Calculated properties

FePtPdNi (Pmm2)
functional: MACE-MPA-0 (machine-learned potential)
B0: 202 GPa

Ba5Sn (P4/mmm)
functional: PET-OMat-S (machine-learned potential)
B0: 10 GPa

Pu3Ge (P4mm)
functional: GGA-PBEsol
B0: 68 GPa

Y2Co3RuGe4 (P-4m2)
functional: PET-OMat-S (machine-learned potential)
B0: 124 GPa

LaCuCdAs2 (P3m1)
functional: vdW-DF2
B0: 46 GPa

YCu (Cmcm)
functional: r²SCAN
B0: 70 GPa
measured: YCu (Pm-3m): bulk modulus = 70.1 GPa (single crystal, from measured single-crystal elastic constants)

Sn3CdS4 (Pm-3m), fixed Sn3ZnS4 cell
functional: PET-OMat-S (machine-learned potential)
B0: 66 GPa

YGa3N4 (Pmm2)
functional: PET-OMat-S (machine-learned potential)
B0: 140 GPa

V3AlN (Cmcm)
functional: MACE-MPA-0 (machine-learned potential)
B0: 206 GPa

BePbPSb (Cc)
functional: PET-MAD-S 1.6 (machine-learned potential)
B0: 56 GPa

Mg2SbN3 (C2/c)
functional: SevenNet-l3i5 (machine-learned potential)
B0: 128 GPa

PtBi2 (C2/m)
functional: SevenNet-l3i5 (machine-learned potential)
B0: 45 GPa

TiMo5Al2 (P-4m2)
functional: EAM (force field)
B0: 189 GPa

Ga4Al3Sb3As4 (Imm2)
functional: SevenNet-0 (machine-learned potential)
B0: 50 GPa

ordered HgS0.75Se0.25 (P-4m2)
functional: GGA-PBEsol
B0: 58 GPa

rutile SnO2 (P42/mnm)
functional: WC
B0: 178 GPa
measured: bulk modulus = 218 GPa (rutile, K' assumed 7)

SOI2 (P21/m)
functional: rev-vdW-DF2
B0: 11 GPa

RhCo2CuAl4 (R-3m)
functional: PET-OMat-S (machine-learned potential)
B0: 158 GPa

HgScAu (P63/mmc)
functional: HSE
B0: 98 GPa

TaNb2Mn3 (I4/mmm), I4/mmm atomic arrangement with 67% mixed pairs
functional: MACE-MPA-0 (machine-learned potential)
B0: 254 GPa

GdI3O9 (P21/c)
functional: GGA-PBEsol
B0: 40 GPa

C4Br4S3 (P-1)
functional: rVV10
B0: 15 GPa

TiMoS3Se (R3m)
functional: GFN1-xTB (tight binding)
remark: doubtful: it relaxed to a cell whose proportions differ from the given one's by over 8%
B0: 54 GPa

V2Pd2GeSi (Pmc21)
functional: GGA-PBEsol
B0: 186 GPa